face-centered cubic gold, (111) slab, 7.0 Å slab by rSCAN => E_vac − E_F 5.30 eV; vs experiment: work function 5.31 eV ((111) face)
CoPd2Ni3 in Amm2, (010) surface, 3.7 Å film by PBE => E_vac − E_F 4.90 eV
TiTaSi4 in No. 12, (110) slab, 6.8 Å slab by r2SCAN => E_vac − E_F 3.60 eV
NbW2S6, sheet by optB88-vdW => E_vac − E_F 5.91 eV
Ru5Si3 in No. 55, (100) slab, 5.2 Å slab by BLYP => E_vac − E_F 3.89 eV
CaBi2 in No. 63, (001) slab, 6.8 Å slab by r2SCAN+D3(BJ) => E_vac − E_F 3.98 eV
CoO8I2 in R-3, sheet, 2 layers by rev-vdW-DF2 => E_vac − E_F 8.10 eV
IrNiSi2 in Pmm2, (110) surface, 8.9 Å film by PBEsol => E_vac − E_F 5.01 eV
CsCl-type IrAl, (110) slab, 19.0 Å slab by PBEsol => E_vac − E_F 5.08 eV
Ti5VN6 in C2/m, (100) surface, 12.6 Å film by LDA => E_vac − E_F 3.33 eV
tetragonal Bi2Pd, (100) slab, 8.4 Å slab by r2SCAN => E_vac − E_F 4.27 eV
PtCuAl4 in No. 97, (100) slab, 6.1 Å slab by PBE => E_vac − E_F 4.35 eV
B1 indium mononitride, (001) slab, 7.0 Å slab by PBEsol => E_vac − E_F 4.35 eV
B2 HfRu in Pm-3m, (110) surface, 11.3 Å film by r2SCAN => E_vac − E_F 4.42 eV
δ-tungsten mononitride in No. 187, (11-20) slab, 7.1 Å slab by PBE => E_vac − E_F 4.55 eV; vs experiment: WN (phase not stated): work function 5 eV (capacitor top electrode material)
AlCu in No. 123, (110) slab, 5.9 Å slab by PBEsol => E_vac − E_F 4.43 eV